{"formula": "ordered W0.5Mo0.5Al5", "sg": "P312, no. 149", "case": "external pressure of 8 GPa", "xc": "DFT (LDA)", "electronic density of states near the Fermi level (within about 0.4 eV) [states/eV per atom]": 0.170}
{"formula": "titanium aluminide", "sg": "P-3m1, no. 164", "xc": "r2SCAN+rVV10", "electronic density of states near the Fermi level (within about 0.2 eV) [states/eV per atom]": 0.693, "avg. Fermi velocity vF [10⁵ m/s]": 4.079}
{"formula": "Al1 V1", "sg": "P4/mmm, no. 123", "xc": "DFT-PBE", "electronic density of states near the Fermi level (within about 0.2 eV) [states/eV per atom]": 0.688, "avg. Fermi velocity vF [10⁵ m/s]": 3.394}
{"formula": "ordered InGa0.5Al0.5Se3", "sg": "Cm, no. 8", "xc": "MACE-MPA-0 (machine-learned potential)", "Voigt–Reuss–Hill shear modulus [GPa]": 18.01, "Young's modulus E in the Hill approximation [GPa]": 47.77, "Poisson's ratio (Voigt–Reuss–Hill average)": 0.326, "longitudinal sound speed in the polycrystalline material [km/s]": 3.655, "polycrystalline transverse sound velocity [km/s]": 1.857, "ΘD (elastic) [K]": 210.7}
{"formula": "ordered AlSe0.5S0.5", "sg": "P-6m2, no. 187", "case": "(0001) in-plane biaxial strain of -1.2%", "xc": "PBE+D3(BJ)", "strain energy [meV per atom]": 2.676, "average in-plane stress (tensile positive) [GPa]": -1.556}
{"formula": "Ge2 Sb2 Se2 Te3", "sg": "Cm, no. 8", "case": "+1.5% [100] uniaxial strain", "xc": "hybrid DFT (HSE06)", "calculated bandgap energy [eV]": 0.22}
{"formula": "Mo1 Nb2 W2", "sg": "C2/m, no. 12", "xc": "rSCAN", "electronic density of states near the Fermi level (within about 0.2 eV) [states/eV per atom]": 0.486}
{"formula": "Co3 Pd1 Si4", "sg": "R3, no. 146", "case": "external pressure of 12 GPa", "xc": "PET-OMat-S (machine-learned potential)", "V/N [Å3/atom]": 11.1}
{"formula": "Cs", "sg": "Im-3m", "xc": "optB88-vdW", "electronic density of states near the Fermi level (within about 0.2 eV) [states/eV per atom]": 1.291, "avg. Fermi velocity vF [10⁵ m/s]": 5.159, "Voigt–Reuss–Hill shear modulus [GPa]": 0.76, "Young's modulus E in the Hill approximation [GPa]": 2.10, "stiffness matrix element C11 [GPa]": 3.21, "stiffness matrix element C12 [GPa]": 2.89, "observed": "shear modulus 0.65 GPa (bcc, 298 K), Young's modulus 1.69 GPa (bcc), C11 2.47 GPa (bcc, single crystal, 78 K), C12 2.06 GPa (cubic, single crystal, 78 K)"}
{"formula": "Ag5 Eu1 K1 Pd5", "sg": "Cmm2, no. 35", "xc": "DFT (r2SCAN)", "remark": "doubtful", "electronic density of states near the Fermi level (within about 0.4 eV) [states/eV per atom]": 0.604, "spin polarisation near the Fermi level [%]": 54.62}
{"formula": "Hf1 Mo2 N4 W1", "sg": "P2/m, no. 10", "case": "external pressure of 2 GPa", "xc": "revPBE", "V/N [Å3/atom]": 10.6}
{"formula": "C2 Ni1 O6 Tl2", "sg": "R-3, no. 148", "xc": "DFT (r2SCAN)", "net magnetic moment μ [μB/atom]": 0.18}
{"formula": "Ag1 Ni1", "sg": "R-3m, no. 166", "case": "external pressure of 1.5 GPa", "xc": "AM05", "avg. Fermi velocity vF [10⁵ m/s]": 3.228, "max. atomic spin moment ms [μB]": 0.284}
{"formula": "TaMnPtAl", "sg": "F-43m", "xc": "RPBE", "enthalpy of formation [eV per atom]": -0.43}
{"formula": "Bi2 Sb1 Se3", "sg": "P3m1, no. 156", "xc": "PBE+D3(BJ)", "V/N [Å3/atom]": 28.3}
{"formula": "ordered PtGe0.5Si0.5", "sg": "Pmn2_1, no. 31", "xc": "DFT-PBE", "a [Å]": 3.655, "lattice constant b [Å]": 5.804, "unit-cell edge length c [Å]": 6.078, "theoretical density [g/cm^3]": 12.64, "mean nearest-neighbour distance [Å]": 2.479, "d_min(Si–first shell) [Å]": 2.437}
{"formula": "ordered ZnSn0.5Si0.5O3", "sg": "R3, no. 146", "case": "(0001) in-plane biaxial strain of +2.4%, no out-of-plane cell relaxation", "xc": "PW91", "harmonic mean of the directional hole effective masses [m_0]": 2.992}
{"formula": "Cl6 Ge1 Mn1", "sg": "R3, no. 146", "xc": "rev-vdW-DF2", "V/N [Å3/atom]": 23.6}
{"formula": "alpha-tin", "case": "external pressure of 3 GPa", "xc": "DFT-PBE", "a [Å]": 6.498, "theoretical density [g/cm^3]": 5.749, "mean nearest-neighbour distance [Å]": 2.814, "observed": "Sn (gray tin, diamond, Fd-3m) at ambient pressure: a = 6.46 Å (298 K); Sn (gray, cubic, Fd-3m) at ambient pressure: density 5.769 g/cm³ (298 K)"}
{"formula": "SiGe", "sg": "Pmma", "case": "-1% biaxial strain in the (010) plane", "xc": "GFN1-xTB (tight binding)", "remark": "without LO-TO splitting", "maximum zone-center phonon frequency (no LO-TO splitting) [1/cm]": 450, "observed": "Si0.5Ge0.5 (diamond-type random alloy, Fd-3m): highest zone-centre phonon 490 cm⁻¹ (film, 300 K, Raman scattering)"}
{"formula": "ZnBi2SnO6", "sg": "Cm", "xc": "DFT-PBE", "remark": "doubtful", "harmonic mean of the directional hole effective masses [m_0]": 1.148}
{"formula": "Ta2Mo4Fe7", "sg": "R-3m", "xc": "DFT-PBE", "max. atomic spin moment ms [μB]": 1.480}
{"formula": "Ta2Se5", "sg": "Cmmm", "case": "at 1 GPa", "xc": "DFT-PBE", "remark": "doubtful: the average over energy may be far from the value at the Fermi level itself, and can even change the other way", "electronic density of states near the Fermi level (within about 0.2 eV) [states/eV per atom]": 0.592}
{"formula": "ordered Sn0.125Si0.875", "sg": "Amm2, no. 38", "xc": "GFN1-xTB (tight binding)", "calculated bandgap energy [eV]": 0.00}
{"formula": "Ag5 Cu1 Ga1 Sn1", "sg": "Pmm2, no. 25", "case": "external pressure of 7.5 GPa", "xc": "DFT-PBE", "electronic density of states near the Fermi level (within about 0.2 eV) [states/eV per atom]": 0.267}
{"formula": "Cs1 F6 Hf1 Rb1", "sg": "P3m1, no. 156", "xc": "DFT-PBE", "calculated min. direct gap [eV]": 7.112}
{"formula": "Co1 Fe2 Pd1", "sg": "P-6m2, no. 187", "xc": "SevenNet-0 (machine-learned potential)", "minimum optical phonon frequency ω_min at the Γ point (imaginary modes negative) [1/cm]": 42.16}
{"formula": "ordered Mg0.75Zn0.25O", "sg": "P-6m2, no. 187", "xc": "DFT-PBEsol", "static dielectric constant ε0": 8.7}
{"formula": "ordered CdSe0.75S0.25", "sg": "Pm-3m, no. 221", "case": "in the unit cell of Sn4Se3S", "xc": "DFT (LDA)", "remark": "doubtful", "electronic density of states near the Fermi level (within about 0.2 eV) [states/eV per atom]": 0.236}
{"formula": "Al2 Co1 Ni1", "sg": "P4/mmm, no. 123", "xc": "DFT-PBEsol", "remark": "without LO-TO splitting", "maximum zone-center phonon frequency (no LO-TO splitting) [1/cm]": 386}
{"formula": "Cd2 Hg3 S3 Te3 Zn1", "sg": "Cm, no. 8", "xc": "Stillinger-Weber (force field)", "V/N [Å3/atom]": 28.3}
{"formula": "Cr2 O6 Rb1 Y1", "sg": "P4/mmm, no. 123", "xc": "DFT-PBE", "a [Å]": 3.896, "unit-cell edge length c [Å]": 7.424, "theoretical density [g/cm^3]": 5.516, "mean nearest-neighbour distance [Å]": 2.055}